Computed values

[r2SCAN meta-GGA] (10-10) hexagonal ZrRhGa surface (space group No. 189), 12.5 Å film: nearest-neighbor distance averaged over all atoms = 2.628 Å, distance between the top and bottom atomic planes of the slab = 10.69 Å, shortest interatomic contact = 2.570 Å
[HSE06 hybrid DFT] (010) monoclinic Ag3Zn3Al2 surface (space group No. 12), 6.9 Å film: workfunction = 4.54 eV
[DFT (PBEsol)] hexagonal Fe3As (space group No. 194): density of states within about 0.2 eV of the Fermi energy = 0.982 states/eV per atom, DOS spin polarization near E_F = -19.22 %, max. atomic spin moment m_s = 2.017 Bohr magnetons
[DFT (PBEsol)] tetragonal Nb4RhPt3 (space group No. 123): elastic stiffness c33 = 443.9 GPa, elastic stiffness c44 = 155.4 GPa, Poisson's ratio (Voigt–Reuss–Hill average) = 0.297, isotropic aggregate V_P = 5.422 km s⁻¹, aggregate shear-wave velocity V_S = 2.914 km s⁻¹, elastic Debye temperature θ_D = 386.7 K
[BEEF-vdW] Hf3Ti4C7 (space group R-3m) (remark: doubtful: it includes the strain energy of another functional's geometry): enthalpy of formation = -0.89 eV per atom
[r2SCAN meta-GGA] MgHg2S3 (space group Imm2), (010) surface, 12.3 Å film: electron affinity χ = 4.86 eV
[r2SCAN meta-GGA] (10-11) hexagonal CoIn surface (space group No. 191), 10.4 Å film: magnetic moment = 0.79 Bohr magnetons per atom
[DFT-LDA] (010) orthorhombic Cd3S2Te surface (space group No. 44), 19.3 Å film: ionisation energy = 5.45 eV
[HSE06 hybrid DFT] anticotunnite Mg2Si (remark: doubtful: it includes the strain energy of another functional's geometry): enthalpy of formation = -0.11 eV per atom [observed: Mg2Si (Fm-3m): formation enthalpy = -67 kJ/mol]
[r2SCAN meta-GGA] tetragonal Ti2MnRh2CuGa2 (space group No. 115): lattice parameter a = 4.211 Å, c-axis length = 6.068 Å
[DFT-LDA] trigonal SnGe2Si5 (space group No. 156), neutral interstitial Ge, 48-atom cell: density of states within about 0.4 eV of the Fermi energy = 0.223 states/eV per atom
[DFT (PBEsol)] Al3NP2 (space group P-4m2), Te substituting for P (site 3 of 3), 1 in 16 (remark: doubtful): total spin moment per cell = 0.173 Bohr magnetons, max. atomic spin moment m_s = 0.003 Bohr magnetons
[DFT (PBEsol)] trigonal Ca3Mg4Y2 (space group No. 164) (remark: without LO-TO splitting): highest phonon wavenumber at q = 0 (without LO–TO splitting) = 217 cm^-1
[DFT (PBEsol)] Sc3Au2Al2Zn2 (space group Cm) (remark: doubtful: the cell and its end members may not have kept one structure): energy relative to the composition-weighted average of Sc3Au2Zn4 and Sc3Au2Al4 in their C2/m forms = -7.028 meV per atom
[r2SCAN meta-GGA] (110) anatase-type ZrO2 surface, 5.7 Å film: nearest-neighbor distance averaged over all atoms = 1.969 Å, distance between the top and bottom atomic planes of the slab = 4.599 Å, shortest interatomic contact = 1.947 Å
[r2SCAN meta-GGA] (11-20) hexagonal Nb4AlC2As surface (space group No. 187), 4.8 Å film: density of states within about 0.2 eV of the Fermi energy = 0.584 states/eV per atom
[r2SCAN meta-GGA] tetragonal NpS2 (space group No. 129), Sb-on-S substitution (5-fold site), 6.25% Sb: density of states within about 0.4 eV of the Fermi energy = 0.807 states/eV per atom, DOS spin polarization near E_F = 58.66 %, total spin moment per cell = 26.52 Bohr magnetons, max. atomic spin moment m_s = 3.682 Bohr magnetons
[HSE06 hybrid DFT] La3Zn8In3 (space group C2/m), neutral O interstitial, 28-atom cell, from the pure elements (remark: doubtful: it includes the strain energy of another functional's geometry): defect formation energy = -2.69 eV
[HSE06 hybrid DFT] tetragonal TaIrCoAl (space group No. 99), neutral vacant Al site, 32-atom cell: density of states within about 0.4 eV of the Fermi energy = 0.503 states/eV per atom
[DFT (PBEsol)] tetragonal MgAlScCd (space group No. 139): enthalpy of formation = -0.22 eV per atom
[PET-OMat-S (machine-learned potential)] hexagonal Mn5BGe3 (space group No. 193), neutral interstitial H atom, 36-atom cell, from the pure elements: defect formation energy = 0.69 eV
[DFT (PBEsol)] monoclinic InGaAlAs3 (space group No. 5), neutral Ga-on-As antisite (next to 2 Al, 1 Ga and 1 In), 36-atom cell (remark: doubtful: the moment doesn't fit the electron count, so bands are partly filled on this k-mesh): total spin moment per cell = 0.667 Bohr magnetons, max. atomic spin moment m_s = 0.084 Bohr magnetons
[HSE06 hybrid DFT] (010) monoclinic In2ZrTe3 surface (space group No. 12), 12.8 Å film: electron affinity χ = 4.21 eV
[DFT (PBEsol)] (10-10) rhombohedral BaCu4As2 surface (space group No. 166), 4.8 Å film: surface energy per unit area = 1.03 J/m²